{"compound": "Ba2MgF6", "space_group": "I4/mmm", "system": "under biaxial strain of +1.5% in the (001) plane, other dimensions fixed", "method": "DFT (PBEsol)", "low-frequency dielectric constant": 22.2}
{"compound": "Au2HPS4", "space_group": "P1", "system": "+1% (001) biaxial strain", "method": "DFT (PBEsol)", "low-frequency dielectric constant": 7.5}
{"compound": "LiCdP", "space_group": "R-3m", "method": "DFT (PBEsol)", "remark": "doubtful", "low-frequency dielectric constant": 17.6}
{"compound": "Cs2LaBiTe4", "space_group": "P2/m", "method": "DFT (PBEsol)", "low-frequency dielectric constant": 20.9}
{"compound": "Ga2BP3", "space_group": "Cmc21", "system": "+0.75% uniaxial strain along [010]", "method": "DFT (r2SCAN)", "low-frequency dielectric constant": 11.1}
{"compound": "KZrSbO5", "space_group": "C2/c", "method": "DFT (PBEsol)", "low-frequency dielectric constant": 18.6}
{"compound": "spinel ZnGa2O4", "space_group": "Fd-3m", "system": "-0.5% uniaxial strain along [111]", "expt.": "unstrained ZnGa2O4 (Fd-3m): static permittivity = 10.5 (microwave Hakki-Coleman resonator)", "method": "DFT (PBEsol)", "low-frequency dielectric constant": 11.2}
{"compound": "ordered In0.6Al0.4P", "space_group": "Imm2", "method": "DFT (PBEsol)", "low-frequency dielectric constant": 12.4}
{"compound": "ordered Mg0.5Hg0.5S", "space_group": "R-3m", "system": "+0.5% (0001) biaxial strain", "method": "DFT (PBEsol)", "low-frequency dielectric constant": 8.6}
{"compound": "Ca2NI", "space_group": "P63/mmc", "system": "+1% biaxial strain in the (10-10) plane", "method": "DFT (PBEsol)", "low-frequency dielectric constant": 15.3}
{"compound": "ordered Cs1.5Rb0.5Te", "space_group": "P-4m2", "system": "-0.75% (001) biaxial strain", "method": "DFT (r2SCAN)", "low-frequency dielectric constant": 5.8}
{"compound": "SrLa2Se2F4", "space_group": "I4/mmm", "method": "r2SCAN+D3(BJ)", "low-frequency dielectric constant": 13.5}
{"compound": "Zn4Se2STe", "space_group": "Cm", "method": "DFT (PBEsol)", "remark": "doubtful", "low-frequency dielectric constant": 10.4}
{"compound": "chalcopyrite MgGeP2", "system": "under uniaxial strain of +2.4% in the [001] direction, other dimensions fixed", "method": "r2SCAN+D3(BJ)", "low-frequency dielectric constant": 10.7}
{"compound": "MgNa2SnSSe3", "space_group": "Cm", "method": "DFT (PBEsol)", "remark": "doubtful", "low-frequency dielectric constant": 7.2}
{"compound": "Lu2TeSeH2", "space_group": "P-6m2", "system": "(2,2) superlattice", "method": "DFT (r2SCAN)", "low-frequency dielectric constant": 15.6}
{"compound": "RaSrMgMoO6", "space_group": "F-43m", "system": "cell parameters taken from BaSrMgMoO6", "method": "DFT (r2SCAN)", "low-frequency dielectric constant": 25.4}
{"compound": "KMg4As3", "space_group": "R-3m", "method": "DFT (PBEsol)", "remark": "doubtful", "low-frequency dielectric constant": 13.7}
{"compound": "LaSbO4", "space_group": "C2/c", "method": "DFT (PBEsol)", "low-frequency dielectric constant": 27.7}
{"compound": "Li2MgZnAs2", "space_group": "P-4m2", "system": "1 + 1 superlattice", "method": "DFT (PBEsol)", "remark": "doubtful", "low-frequency dielectric constant": 15.9}
{"compound": "K2TlInCl8", "space_group": "I-4", "method": "DFT (r2SCAN)", "low-frequency dielectric constant": 7.4}
{"compound": "BaSrInRh3O8", "space_group": "R3m", "method": "DFT (PBEsol)", "remark": "doubtful", "low-frequency dielectric constant": 12.3}
{"compound": "Ba3GeO5", "space_group": "P-43m", "method": "BLYP", "low-frequency dielectric constant": 21.4}
{"compound": "ordered Mg0.25Cd0.75F2", "space_group": "Immm", "method": "DFT (PBEsol)", "low-frequency dielectric constant": 7.4}
{"compound": "ordered LiIn0.5Ga0.5Te2", "space_group": "I-42m", "method": "DFT (PBEsol)", "remark": "doubtful", "low-frequency dielectric constant": 10.6}
{"compound": "ZnGa2SiN4", "space_group": "I-42m", "system": "cell parameters taken from ZnIn2SiN4", "method": "DFT (PBEsol)", "low-frequency dielectric constant": 13.8}
{"compound": "ordered Mg0.5Cd0.25Zn0.25S", "space_group": "Cm", "method": "DFT (r2SCAN)", "low-frequency dielectric constant": 7.5}
{"compound": "MgSe", "space_group": "P42/mnm", "system": "+1.6% (100) biaxial strain", "method": "DFT (PBEsol)", "low-frequency dielectric constant": 7.2}
{"compound": "Fr2AsOF5", "space_group": "I4mm", "method": "DFT (PBEsol)", "low-frequency dielectric constant": 6.1}
{"compound": "CaPbF6", "space_group": "Fm-3m", "system": "4 GPa", "method": "DFT (r2SCAN)", "low-frequency dielectric constant": 5.6}
{"compound": "LiZrRuP", "space_group": "F-43m", "method": "DFT (PBEsol)", "low-frequency dielectric constant": 34.1}
{"compound": "RbKCaPbO4", "space_group": "P2/m", "method": "DFT (r2SCAN)", "low-frequency dielectric constant": 14.4}